W2SeTe3 [Pm], under uniaxial strain of -1.5% in the [010] direction by r2SCAN+rVV10 → calculated band-gap energy 0.00 eV
In2AlGaSb3As [Amm2] by DFT-PBEsol → Debye temperature derived from elastic moduli 233.2 K
AuInO2 [P63/mmc], under uniaxial strain of +1.2% in the [11-20] direction by DFT-PBEsol → E_strain 0.699 meV per atom, σ_uniaxial (tensile > 0) 1.422 GPa
Cd5ZnSe6 [R3] by PET-MAD-S 1.6 (machine-learned potential) → formation enthalpy -0.78 eV per atom
anatase-type ZrO2, -3% equibiaxial strain in (110) by DFT-r2SCAN → static dielectric constant ε_0 15.2 [experiment: unstrained ZrO2 (phase not stated): static permittivity 25]
MgZn2O3 [Cm], +1.2% biaxial strain in the (100) plane by DFT-PBEsol → orientationally averaged effective hole mass (harmonic average) 0.688 m0, E_strain 1.802 meV per atom, mean in-plane stress σ_∥ (positive = tensile) 2.156 GPa
face-centered cubic Pt by PET-MAD-S 1.6 (machine-learned potential) → bulk modulus B_0 215 GPa [experiment: bulk modulus 275.3 GPa]
La [I4/mmm] by r2SCAN+SOC → mean atomic volume 37.1 Å³ per atom [experiment: La (Fm-3m): volume 37.30 Å³/atom (diffraction)]